Q: What does r2SCAN+rVV10 give for AgZn2GaSe2S2 (space group Cm)?
A: The calculated band gap E<sub>g</sub> is 0.8 eV.

Q: What does hybrid DFT (HSE06) give for Pt<sub>2</sub>Sc<sub>2</sub>O<sub>7</sub> (space group Fd-3m, No. 227)?
A: The calculated minimum direct band gap is 4.06 eV.

Task: estimate the DFT (r2SCAN) result for A15 Zr<sub>3</sub>Sn (space group Pm-3n, No. 223).
Answer: ratio of the second-largest to the largest principal plasma energy 1, solar absorption efficiency of a flat surface 39 %, luminous transmittance in daylight (10 nm film) 28 %, negative of the ratio of the real to the imaginary part of the permittivity at 633 nm 0.261, optical reflectivity at a wavelength of 633 nm 58 % and polarised reflectance contrast ΔR at 633 nm 0 points

Q: What does r2SCAN, from the elastic constants give for Rb2CuTaTe4 (space group Fddd)?
A: The longitudinal sound velocity v<sub>l</sub> (polycrystalline average) is 2.13 km s⁻¹, the v<sub>t</sub> (polycrystal) is 1.09 km s⁻¹ and the Θ<sub>D</sub> (elastic) is 101 K.

Q: What does DFT (r2SCAN) give for the (0 1 0) face of ZnInGeAs<sub>3</sub> (space group Cm, No. 8)?
A: The surface energy σ is 0.6 J/m2.

Task: estimate the HSE06+D3 result for Sm(OH)<sub>2</sub>Cl (space group Pnma, No. 62).
Answer: volume 12 Å³/atom
In experiments on it, the volume is 12.42 Å³/atom (296 K, diffraction).

Task: estimate the r2SCAN, from the Fermi surface result for RbBa<sub>2</sub>Bi<sub>2</sub>O<sub>7</sub> (space group I4mm, No. 107).
Answer: mean plasma energy ħω_p 2.51 eV

Q: What does DFT (r2SCAN) give for Cs<sub>2</sub>TeO<sub>3</sub> (space group P321, No. 150)?
A: The theoretical density is 4.59 g/cm^3, the formation energy with respect to competing phases is -121 meV/atom and the E<sub>coh</sub> is 3.64 eV/atom.

Q: What does r2SCAN with independent particles and HSE06's gap, where absorption reaches 1 per μm give for Sb<sub>5</sub>O<sub>7</sub>I (space group Pnn2, No. 34)?
A: The photon energy at which the absorption coefficient reaches 1 μm⁻¹ is 3.70 eV.

Task: estimate the DFT (r2SCAN) result for Lu2O3 (space group Ia-3).
Answer: electron density-of-states effective mass 0.44 m₀, DOS effective mass m<sub>d</sub>* for holes 6.63 m₀, smallest splitting between the lowest and next conduction bands near the conduction band minimum 0.92 eV, minimum directional electron effective mass 0.45 m₀, electron effective mass in the heaviest direction 0.45 m₀ and magnitude of the exchange splitting of the conduction band edge 0.00 eV

Task: estimate the r2SCANh result for orthorhombic Ba<sub>2</sub>In<sub>2</sub>O<sub>5</sub>.
Answer: volume 17 Å³/atom
In the lab, it shows a volume of 16.97 Å³/atom (diffraction).

Q: What does Boltzmann equation in r2SCAN+U give for La<sub>5</sub>Mo<sub>2</sub>O<sub>12</sub> (space group C2, No. 5)?
A: The off-diagonal share of the phonon thermal conductivity at room temperature in an r2SCAN+U BTE calculation is 10.51 % and the average frequency-normalised phonon broadening at room temperature from r2SCAN+U Boltzmann transport calculations is 2.82 %.